First-principles data

Al<sub>4</sub>BAs<sub>3</sub>Sb<sub>2</sub> (#8), same cell size and shape as Ga<sub>4</sub>BAs<sub>3</sub>Sb<sub>2</sub> by HSEsol+SOC → calculated band gap 1.11 eV
Ru<sub>2</sub>ZrSc (#225) by SCAN → density of states within about 0.2 eV of the Fermi level 0.413 states/eV per atom, mean Fermi velocity 7.055 10⁵ m/s
La<sub>3</sub>As<sub>2</sub>Bi (#164) by HSEsol → volume 30.8 Å³/atom
Au<sub>2</sub>ScMg (#123) by PET-MAD-S 1.6 (machine-learned potential) → bulk modulus 81 GPa
RhTa<sub>5</sub> (#65) by DFT-PBEsol (remark: without LO-TO splitting) → highest zone-center phonon frequency 193 cm-1
V<sub>2</sub>Hg<sub>2</sub>O<sub>7</sub> (#12) by DFT-PBEsol → static dielectric constant 17.9
Mo<sub>2</sub>HfO (#65) by MACE-MPA-0 (machine-learned potential) (remark: doubtful: it relaxed to a cell whose proportions differ from the given one's by over 8%) → lowest optical phonon at the zone centre (negative if imaginary) -105.8 cm⁻¹
AlZn<sub>3</sub>Li<sub>2</sub> (#166) by DFT-PBEsol → bulk modulus 58 GPa
GeSi<sub>2</sub>C<sub>2</sub>Sn (#119) by OFR2 → density of states within about 0.2 eV of the Fermi level 0.101 states/eV per atom
indium(III) phosphate (#141) by DFT (r2SCAN) → volume 11.0 Å³/atom; vs experiment: InPO4 (Cmcm): volume 11.75 Å³/atom (diffraction)
PbCs<sub>2</sub>I<sub>2</sub>At<sub>2</sub> (#139), 1.5 GPa by hybrid DFT (HSE06) → calculated band gap 2.09 eV
AuZr<sub>2</sub> (#12) by DFT-PBEsol → calculated band gap 0.00 eV